Ba2Hg3Sn (Cm) / DFT-r2SCAN / volume 31.9 Å^3/atom
tantalum iron silicide (TaFeSi) (Cmcm) / DFT-r2SCAN / volume 13.5 Å^3/atom
Ca₂K₃SbO₆ (C2/m) / DFT-r2SCAN / volume 15.1 Å^3/atom
silver vanadium oxide (AgVO₃) (P2₁/m) / DFT-r2SCAN / volume 15.8 Å^3/atom [experimental value: AgVO3 (C2/c): volume = 14.08 Å³/atom (diffraction)]
intermetallic NiCuAl (P6₃/mmc) / DFT-r2SCAN / volume 11.8 Å^3/atom
SrAg3Al2 (Pnma) / DFT-r2SCAN / volume 21.5 Å^3/atom
hafnium copper germanide (HfCuGe) (I4/mmm) / DFT-r2SCAN / volume 15.9 Å^3/atom
ruthenium aluminum boride (Ru₂AlB₂) (I4/mmm) / DFT-r2SCAN / volume 10.7 Å^3/atom
rubidium lithium titanium fluoride (Rb₃Li₂TiF₉) (P-3m1) / DFT-r2SCAN / volume 14.8 Å^3/atom
Fr3AuPo (P63/m) / r²SCAN+rVV10 / volume 49.7 Å^3/atom
Pd₄Sr₂Ge₃P (P-4m2) / DFT-r2SCAN / volume 19.5 Å^3/atom
MoAg₃I₂Cl₆ (C2/m) / r²SCAN+U+rVV10 / volume 26.1 Å^3/atom
ordered Hg₀.₅Cd₀.₅S (Pnma) / r²SCAN+rVV10 / volume 24.1 Å^3/atom
rubidium protactinium uranium telluride (Rb₂Pa₂UTe₆) (C2/m) / r²SCAN+rVV10 / volume 40.2 Å^3/atom
intermetallic Ca₃La₂Ag₄ (P-3m1) / DFT-r2SCAN / volume 27.8 Å^3/atom
CoRaP₂O₇ (P-1) / r²SCAN+U / volume 13.7 Å^3/atom
Y7Ni2S2 (Imm2) / DFT-r2SCAN / volume 23.8 Å^3/atom
MgPd3Ga2 (P-3m1) / DFT-r2SCAN / volume 14.8 Å^3/atom
lanthanum rhodium palladium silicide (La₂RhPd₃Si₄) (P-4m2) / DFT-r2SCAN / volume 18.1 Å^3/atom
hcp Xe (P63/mmc) / r²SCAN+rVV10 / volume 57.2 Å^3/atom
Pd2Ag6Au (P42/mnm) / DFT-r2SCAN / volume 16.7 Å^3/atom
intermetallic Ni₃Pt (C2/m) / DFT-r2SCAN / volume 12.0 Å^3/atom
sodium indium titanium chloride (NaInTiCl₆) (P312) / r²SCAN+U+rVV10 / volume 27.1 Å^3/atom
intermetallic Mg₂PdAg (P4/mmm) / DFT-r2SCAN / volume 16.8 Å^3/atom